rhombohedral Be₂BO₃Br in No. 155 by r2SCAN+rVV10 → net magnetization 0.00 μ_B/atom
orthorhombic GaV₃H₂ in No. 40 by r2SCAN meta-GGA → bulk modulus B0 181 GPa
L11 AgSbTe₂ by r2SCAN meta-GGA → crystallographic density Dx 7.10 g cm⁻³, density of states at the Fermi energy 0.225 per eV per atom; vs experiment: AgSbTe2 (Fm-3m): density 7.12 g/cm³ (X-ray density)
monoclinic Bi₂O₉S₂ in No. 5 by DFT (PBE) → atomic volume 16.2 Å^3/atom; vs experiment: Bi2O9S2 (P-1): volume 13.49 Å³/atom (diffraction)